r2SCAN run on Al1 Ni4 Si1 [No. 187] finished: crystal density = 7.34 g/cc, signed distance to the hull of all other phases (positive above) = 53 meV per atom, cohesive energy per atom = 4.95 eV per atom, total density of states (TDOS) at E_F = 0.53 per eV per atom
r2SCAN run on B4 Cr1 Ni3 [No. 26] finished: maximum local magnetic moment = 0.94 Bohr magnetons, magnetization = 0.18 T, magnitude of the spin polarisation of the Fermi-level density of states = 33 %, energetic preference for ferromagnetism over the lowest-lying alternative ordering = 4.9 meV per magnetic atom
r2SCAN+rVV10 run on Cr2 Ge1 S4 [No. 10] (remark: the magnetic order is undecided) finished: magnetic moment per atom = 0.86 μB per atom
r2SCAN run on UFeSi [Pnma] (remark: the magnetic order is undecided) finished: maximum local magnetic moment = 2.05 Bohr magnetons, magnetization = 0.12 T, magnitude of the spin polarisation of the Fermi-level density of states = 12 %
LDA run on Mg1 Ni4 Zr1 [No. 216] finished: μ_s (repulsion due to spin fluctuations) = 0.10
r2SCAN run on BeCm2TiO6 [No. 146] finished: crystal density = 8.63 g/cc, signed distance to the hull of all other phases (positive above) = 134 meV per atom, cohesive energy per atom = 6.59 eV per atom
HSE06 run on Co1 H5 Mg2 [No. 107] finished: theoretical energy band gap = 1.02 eV [observed: Co1 H5 Mg2 (P4/nmm): band gap = 2.0 eV (empty Mg p-states to valence band edge, X-ray absorption and emission)]
r2SCAN+U run on LiSrLa3FeO8 [Amm2] finished: theoretical minimum vertical gap between the valence and conduction bands = 1.96 eV
PBEsol, quasi-harmonic to first order run on hexagonal VSi2 finished: direction-averaged linear CTE at 300 K from PBEsol = 7.9 ×10⁻⁶ K⁻¹, average linear thermal expansion coefficient from 300 to 1000 K calculated with PBEsol = 9.1 ×10⁻⁶ K⁻¹, thermodynamic Gruneisen parameter γ_th from PBEsol at T = 300 K = 1.54, thermal pressure coefficient αK_T at 300 K (PBEsol) = 4.33 MPa/K [observed: linear thermal expansion coefficient = 11.2 10⁻⁶/K (298 K)]
r2SCAN run on Cs1 Cu2 H3 [No. 63] finished: theoretical minimum vertical gap between the valence and conduction bands = 1.86 eV
diffusion Monte Carlo on cohesion (with LDA's fixed nodes) run on F1 H1 [No. 63] finished: DMC cohesive energy = 3.25 eV per atom
r2SCAN run on orthorhombic LuMnO3 finished: V/N = 10.9 Å3/atom [observed: LuMnO3 (P63cm): volume = 11.96 Å³/atom (293 K, diffraction)]